Computed values

Crystal; Symmetry; System; Functional; Remark; Result; measured
fluorite-type cobalt disilicide; #225; -; LDA; -; softest optical mode frequency at q = 0 (negative if unstable) 346.2 1/cm; -
V₁₀Sn₃Si₃; #189; constrained to the V₁₀Ge₃Si₃ lattice; GGA-PBEsol; -; density of states within about 0.4 eV of the Fermi energy 0.799 states/eV per atom; -
AgCuAs₂S₂; #31; (001) in-plane biaxial strain of -0.5%; LDA; -; density of states within about 0.4 eV of the Fermi energy 0.083 states/eV per atom; -
CdZnSi; P-6m2; at 8 GPa; PET-MAD-S 1.6 (machine-learned potential); -; cell volume per atom 17 Å^3/atom; -
Cs₄PCl; #187; -; GGA-PBEsol; -; average electron effective mass 0.25 m0; -
LiGd₃GeS₇; #173; -; PBE+U; -; maximum atom-resolved spin moment 6.860 Bohr magnetons; -
Ba₄BiSb; #107; (001) in-plane biaxial strain of -1%; r²SCAN; -; "E(ε) − E(0) 1.468 meV atom⁻¹; average in-plane normal stress (+ tensile, − compressive) -0.462 GPa"; -
tungsten disulphide (WS₂); #194; [112̄0] axis strained uniaxially by -1.2%; MACE-MPA-0+D3(BJ) (machine-learned potential); -; cell volume per atom 18 Å^3/atom; unstrained WS2 (P63/mmc): volume = 17.68 Å³/atom (diffraction)
Fe₃RhCo₂; #51; -; GGA-PBE; -; cell volume per atom 12 Å^3/atom; -
LiCrS2; P-3m1; -; GGA-PBE; not the ground state; cell volume per atom 16 Å^3/atom; volume = 15.57 Å³/atom (diffraction)
rock-salt lead(II) telluride; -; -; r2SCAN+rVV10; -; incompressibility 45 GPa; bulk modulus = 39.8 GPa
CoIr2NiSi4; Pm; at 12 GPa; PET-OMat-S (machine-learned potential); -; cell volume per atom 13 Å^3/atom; -